{"formula": "ZrTi₃Nb₂N₆", "sg": "No. 123", "xc": "r2SCAN", "ρ [g/cm³]": 6.699, "nearest-neighbor distance averaged over all atoms [Å]": 2.120, "unit-cell edge length a [Å]": 3.096, "length of lattice vector c [Å]": 13.05, "average Zr-site bond length (6 nearest neighbors) [Å]": 2.217}
{"formula": "GeSi₂C₃", "sg": "No. 186", "xc": "r2SCAN", "Voigt–Reuss–Hill shear modulus [GPa]": 187.8, "Young's modulus (Voigt–Reuss–Hill average) [GPa]": 436.5, "elastic stiffness coefficient c11 [GPa]": 487.6, "elastic stiffness coefficient c12 [GPa]": 106.3, "elastic stiffness coefficient c13 [GPa]": 50.07}
{"formula": "YScN₂", "sg": "No. 10", "xc": "PBE", "ΔE vs. C2/m order [meV/atom]": 25.16}
{"formula": "wurtzite ZnO", "sg": "P63mc", "xc": "HSEsol", "computed min. direct gap [eV]": 2.389, "measured": "band gap = 3.37 eV (powder, 10 K, photoluminescence)"}
{"formula": "cubic perovskite SrNbO₃", "xc": "PBEsol", "average volume per atom [Å3/atom]": 12.9, "measured": "SrNbO3 (Pnma): volume = 13.07 Å³/atom (diffraction)"}
{"formula": "Sr₃NP", "sg": "No. 221", "xc": "MACE-MPA-0 (machine-learned potential)", "longitudinal acoustic velocity (polycrystalline average) [km/s]": 4.301, "vt (polycrystal) [km/s]": 2.476, "Debye temperature from elastic constants [K]": 275.6}
{"formula": "SrCaRu₂O₆", "sg": "No. 121", "xc": "LDA", "unit-cell edge length a [Å]": 5.453, "length of lattice vector c [Å]": 7.587, "ρ [g/cm³]": 6.269, "nearest-neighbor distance averaged over all atoms [Å]": 2.032}
{"formula": "Cu₂ScAlO₄", "sg": "No. 12", "xc": "r2SCAN", "unit-cell edge length a [Å]": 11.46, "unit-cell parameter b [Å]": 3.030, "length of lattice vector c [Å]": 5.301, "ρ [g/cm³]": 4.800, "nearest-neighbor distance averaged over all atoms [Å]": 1.882, "∠(a, c) of the conventional cell [deg]": 98.57}